compound & symmetry & system & method & remark & result & experiment \\
\hline
PbTiO3 & R-3 & - & r2SCANh & - & energy of formation -2.54 eV/atom & PbTiO3 (distorted CaTiO3 type, P4mm): formation enthalpy = -286.5 kcal/mol (298 K) \\
ordered Ba0.5Ca0.5TaO3 & P4/mmm & - & r2SCAN & - & volume 13.2 Å³/atom & - \\
quartz-type gallium arsenate & - & - & r2SCAN & - & net moment 0.00 μB/atom & - \\
TiIrSi & Pnma & - & r2SCAN & - & energy of formation -1.07 eV/atom & - \\
KEuCl3 & Cmcm & - & r2SCAN+U, with Eu²⁺ and U = 5 eV & - & band gap with the 4f electrons by r2SCAN+U 3.63 eV & - \\
Li2Ce2Cu8Al7 & C2/m & - & PBE & - & energy of formation -0.32 eV/atom & - \\
pyrite-type cobalt phosphosulfide & - & - & r2SCAN & - & density 5.13 g/cm³; energy above competing phases 16 meV/atom; cohesive energy 4.28 eV/atom & CoPS (pyrite-type derivative, tetragonal): density = 5.08 g/cm³ (298 K, X-ray density) \\
Au2In & Pnma & spin polarisation off & r2SCAN & - & computed band gap 0.00 eV & - \\
germanium monosulfide & R3m & start: r²SCAN & GW (G₀W₀@r2SCAN) & - & computed band gap 0.62 eV & GeS (Pnma): band gap = 1.8 eV (300 K) \\
Zr3N3IF3 & P-1 & - & r2SCAN+rVV10 & - & energy of formation -2.46 eV/atom & - \\
YOs2Si2 & I4/mmm & - & PBE & - & net moment 0.00 μB/atom & - \\
RbLiSiP2 & P4222 & - & GW (G₀W₀@r2SCAN) & - & computed band gap 2.50 eV & - \\
NiZnGe & F-43m & - & r2SCAN & - & bulk modulus 127 GPa & - \\
CsRb3AuI3 & Pm-3m & - & r2SCAN+rVV10 & - & energy of formation -1.31 eV/atom & - \\
Li4Cr5O11 & C2/m & - & r2SCAN & - & volume 9.2 Å³/atom & - \\
perovskite-type Sc3InB & - & - & r2SCAN & - & shear modulus 61 GPa; Young's modulus 146 GPa & - \\
PbSiSe3 & P21/c & - & r2SCAN+rVV10 & the crystal is unstable & energy to give off solid Se 0.65 eV per Se atom & - \\
RbPb3 & P63/mmc & - & r2SCAN & - & energy of formation -0.19 eV/atom & - \\
(111) C15 HfV2 surface & - & - & r2SCAN & - & surface energy 2.09 J/m2 & - \\
Hf3Ir2Pt7 & P4/mmm & - & r2SCAN & - & shear modulus 122.1 GPa; Young's modulus 317 GPa & - \\
CuHgSCl & Pmma & - & r2SCAN & - & electronic permittivity by r2SCAN 5.83 & - \\
V6RhGa & Pm-3 & spin polarisation off & PBE & - & density 7.29 g/cm³; cohesive energy 5.35 eV/atom; states at Fermi level 1.11 per eV per atom & - \\
EuRhH2 & P4/mmm & - & r2SCAN & - & volume 12.5 Å³/atom & - \\
Ba2BiNbO6 & R3 & - & PBE & - & net moment 0.00 μB/atom & - \\
Th5Sn3 & P63/mcm & - & r2SCAN & - & energy of formation -0.56 eV/atom & formation enthalpy = -510.4 kJ/mol (298 K, direct synthesis calorimetry) \\
Gd2AuGe6 & C2/m & - & r2SCAN & - & net moment 0.00 μB/atom & - \\
vacancy-ordered double perovskite cesium hafnium bromide & Fm-3m & - & r2SCAN+rVV10 & - & net moment 0.00 μB/atom & - \\
NaLaZr2O6 & R3 & - & r2SCAN+rVV10 & - & density 5.43 g/cm³; cohesive energy 6.94 eV/atom & - \\
Cs2YGaBr6 & Fm-3m & - & r2SCAN+rVV10 & - & volume 37.5 Å³/atom & - \\
Ag2Mn3F12 & C2 & - & PBE & - & largest atomic moment 3.78 μB; magnetisation 0.52 T; size of the spin polarisation at Fermi level 97 %; lead of parallel spins over the best other order 12 meV per magnetic atom & - \\
HgAuSCl & P21/m & - & r2SCAN & - & computed band gap 2.76 eV & - \\
Ta5Nb6Re3Os4 & Cmmm & - & r2SCAN & - & energy of formation -0.34 eV/atom & - \\